wurtzite AlP [P63mc, hexagonal], -1% (0001) biaxial strain / r2SCAN / volume 20 A^3/atom
WN [P63mc, hexagonal] / rSCAN / volume 12 A^3/atom [lab value: WN (P-6m2): volume 10.23 Å³/atom (diffraction)]